First-principles data

compound & space group & case & functional & remark & calculated bandgap [eV] & measured \\
\hline
(010)-oriented Y$_2$ScN$_3$ surface & Immm, No. 71 & slab thickness = 4.8 Å & HSE06 & - & 1.57 & - \\
(001)-oriented CsVSe$_2$ surface & C2/c, No. 15 & slab thickness = 8.0 Å & LDA & doubtful: the gap is so narrow that the bands may be crossed or inverted & 0.13 & - \\
SnB$_2$O$_3$F$_2$ & P31m, No. 157 & 2D sheet, 2 ML & optB88-vdW & - & 0.00 & bulk SnB2O3F2 (P31m): band gap 5.1 eV (powder, UV-vis reflectance) \\
Mg$_2$HfO$_4$ & C2/m, No. 12 & - & WC & - & 3.75 & - \\
(110)-oriented Y$_4$RuNi$_3$ surface & P4/mmm, No. 123 & slab thickness = 9.5 Å & SOGGA & - & 0.00 & - \\
VMo8 & I4/mmm & (110) surface, 13.2 Å film & HSE06 & - & 0.00 & - \\
CoPdCuSn & P3m1 & (11-20) surface, 3.9 Å film & PBEsol & - & 0.00 & - \\
Zr$_3$Te$_2$Se & Cmcm, No. 63 & - & LDA & - & 0.00 & - \\
(100)-oriented CdHg$_2$SeTe$_2$ surface & Cmc2$_1$, No. 36 & slab thickness = 13.5 Å & HISS+SOC & - & 1.41 & - \\
(100)-oriented KEuPdO$_3$ surface & C2/m, No. 12 & slab thickness = 6.3 Å & HSE06 & - & 1.75 & - \\
magnesium cyanamide (MgCN$_2$) & R-3m, No. 166 & - & BLYP & - & 3.88 & - \\
cadmium oxide (CdO) & - & (110) slab, ~11 Å thick, outermost Cd replaced by Mg & HSE03 & - & 1.72 & - \\
florenskyite (TiFeP) & - & (001) facet, slab thickness = 6.7 Å & PBEsol+DMFT & - & 0.00 & - \\
Zr$_4$S$_5$SeTe$_2$ & Pm, No. 6 & 2D sheet, 2 ML & r²SCAN+D3(BJ) & - & 0.18 & - \\
Ir2RhS8 & P-1 & - & PBEsol & - & 0.00 & - \\
GaS$_2$ & P-1, No. 2 & 2D sheet, 3 ML & rVV10 & - & 1.01 & - \\
(001)-oriented WNiSi surface & Pnma, No. 62 & slab thickness = 13.9 Å & PBEsol & - & 0.00 & - \\
Ti3Co2Au3 & P-62m & (10-10) surface, 17.6 Å film & HSEsol & - & 0.00 & - \\
HfZrCoSi2 & C2/m & - & HSE06 & - & 0.00 & - \\
cesium manganese bromide (CsMnBr$_3$) & P6$_3$/mmc, No. 194 & - & PBEsol & not the ground state & 0.85 & - \\
CsAu$_2$P & Cmcm, No. 63 & - & HSE12 & - & 1.86 & - \\
BiI$_2$Br & P1, No. 1 & - & HISS & - & 3.40 & - \\
rubidium manganese trichloride (RbMnCl$_3$) & P4/mbm, No. 127 & - & evGW0@r²SCAN & not the ground state & 4.48 & - \\
rubidium calcium chloride (RbCaCl$_3$) & P4/mbm, No. 127 & (101) facet, slab thickness = 6.5 Å & LDA & - & 4.07 & - \\
wolframite-type magnesium tungstate & P2/c, No. 13 & - & BEEF-vdW & - & 3.48 & band gap 4.06 eV (wolframite, monoclinic) \\
ScCo2Mg & Cmcm & - & PBEsol & - & 0.00 & - \\
(101)-oriented V$_3$Mo$_2$Rh surface & P4/mmm, No. 123 & slab thickness = 5.7 Å & r2SCAN & - & 0.00 & - \\
(010)-oriented CsTlF$_2$ surface & C2/m, No. 12 & slab thickness = 8.3 Å & HSE12s & - & 4.86 & - \\
RhPdZnGa & - & (110) slab, ~8 Å thick, outermost Ga replaced by Cd & HSE06 & - & 0.00 & - \\
(001)-oriented Mg$_4$PdBi surface & C2/c, No. 15 & slab thickness = 10.5 Å & HSE06 & - & 0.00 & - \\
(100)-oriented Zr$_3$Al$_2$ surface & P4$_2$/mnm, No. 136 & slab thickness = 3.8 Å & vdW-DF2 & - & 0.00 & bulk Zr3Al2 (P42/mnm): band gap 0 eV (metallic, no gap) \\
(110)-oriented V$_2$Mo$_{13}$ surface & P-1, No. 2 & slab thickness = 8.3 Å & BLYP & - & 0.00 & - \\